Q: What does HSE give for CuCoNb₂ (space group I4/mmm) (-1.5% uniaxial strain along [110])?
A: The calculated E_gap is 0.00 eV.

In experiments on unstrained ScVO4 (I41/amd), the optical gap is 3.49 eV (77 K, lowest band of the luminescence excitation spectrum).
Task: estimate the M06-SX result for zircon-type ScVO4 (space group I41/amd) (+3% biaxial strain in the (001) plane).
Answer: calculated E_gap 4.94 eV

Task: estimate the RS-DDH result for C14H14N4O6 (space group P-1) (+2.4% uniaxial strain along [010], other dimensions held).
Answer: calculated E_gap 5.11 eV

Task: estimate the HSE result for Cs2FeF5 (space group P4/mmm).
Answer: calculated E_gap 4.90 eV

Task: estimate the GLLB-SC result for Bi₄Sr₄K₂RbCs (space group I4mm) (+1.6% biaxial strain in the (001) plane).
Answer: calculated E_gap 2.01 eV

Q: What does HSE12s give for Ni₂Ru₃Mo₅ (space group Cm) (at 10 GPa)?
A: The calculated E_gap is 0.00 eV.

Q: What does PBEsol+DMFT give for TiNb3W3Al (space group R3) (+0.75% uniaxial strain along [11-20])?
A: The calculated E_gap is 0.00 eV.

Q: What does HSE give for HfTaW2Ge2 (space group P4mm) (on the lattice of HfTaV2Ge2)?
A: The calculated E_gap is 0.00 eV.

Task: estimate the AM05 result for TaPb₂ScO₆ (space group I4/m) (at 6 GPa).
Answer: calculated E_gap 2.30 eV

Q: What does r²SCAN give for Pd4Ag3Al (space group I4/mmm)?
A: The calculated E_gap is 0.00 eV.

Q: What does r2SCAN+rVV10 give for AlSn₅Co₆ (space group Cmmm)?
A: The calculated E_gap is 0.00 eV.

Experiment gives ZnS (zincblende, F-43m) a band gap of 3.85 eV (19 K, measured value quoted from literature).
Task: estimate the HISS result for 9R-zinc(II) sulfide.
Answer: calculated E_gap 3.97 eV

Experimentally, ZnGeP2 (I-42d) has a band gap of 2.2 eV.
Q: What does GGA-PBEsol give for chalcopyrite zinc germanium diphosphide?
A: The calculated E_gap is 1.08 eV.

Task: estimate the r²SCAN result for Mn₂CaP₂ (space group I4/mmm) (spins alternating (100) planes).
Answer: calculated E_gap 0.00 eV

Task: estimate the rev-vdW-DF2 result for Ir₃FeTa₄ (space group I4/mmm).
Answer: calculated E_gap 0.00 eV

Task: estimate the HSE12 result for ReTa₂ (space group I4/mmm) (on the lattice of Ta2Cr).
Answer: calculated E_gap 0.00 eV

In experiments on unstrained CdF2 (cubic fluorite, Fm-3m), the band gap is 8.0 eV.
Q: What does evGW@r2SCAN give for CdF₂ (cadmium difluoride) (space group Pnma) (on the lattice of CaF2)?
A: The calculated E_gap is 6.48 eV.

Task: estimate the BEEF-vdW result for ZnBeCu₄Ge₂Se₆Te₂ (space group Pm) (+1.6% biaxial strain in the (001) plane).
Answer: calculated E_gap 0.00 eV

Q: What does r²SCAN give for Ni3Li (space group Pmm2)?
A: The calculated E_gap is 0.00 eV.

Q: What does vdW-DF3-opt2 give for TcNa₂F₆ (space group P3̄m1)?
A: The calculated E_gap is 0.00 eV.

Q: What does HSE give for Zn₃HgSe₃Te (space group P3m1)?
A: The calculated E_gap is 0.24 eV.

Task: estimate the r²SCAN result for Hg2Cd5S7 (space group I-4m2).
Answer: calculated E_gap 0.85 eV

As measured, Ba2ZnS3 (Pnma) has a band gap of 3.18 eV (powder, optical absorption spectrum).
Q: What does GW (G0W0 from r2SCAN) give for Ba2ZnS3 (space group Pnma)?
A: The calculated E_gap is 3.19 eV.

Task: estimate the HISS result for Ag₆Ge₂O₇ (space group P2₁) (+1% uniaxial strain along [001]).
Answer: calculated E_gap 1.91 eV

Experimentally, unstrained Rh (Fm-3m) has a band gap of 0 eV (a metal, no gap).
Task: estimate the PBEsol+DMFT result for face-centered cubic metallic rhodium (-1% biaxial strain in the (110) plane).
Answer: calculated E_gap 0.00 eV

Q: What does optB88-vdW give for Nb₃TiS₈ (space group P3̄m1) (-1% biaxial strain in the (0001) plane)?
A: The calculated E_gap is 0.00 eV.

Task: estimate the HSE result for Cd₄PbTe₅ (space group R3m).
Answer: calculated E_gap 1.57 eV

Task: estimate the HSE result for SnMgAg₂S₄ (space group Ama2).
Answer: calculated E_gap 1.45 eV

Task: estimate the r2SCAN+D3(BJ) result for SiGeSb₂Se₆ (space group R3̄) (R-3 order with 100% unlike pairs).
Answer: calculated E_gap 0.57 eV

Q: What does LAK give for Zn₂Cu₄SiGeS₈ (space group Amm2)?
A: The calculated E_gap is 1.27 eV.

Q: What does HSE give for In3Ga4P6As (space group R3m)?
A: The calculated E_gap is 1.50 eV.

Q: What does LDA give for OsMoNb₆ (space group Pmmm)?
A: The calculated E_gap is 0.00 eV.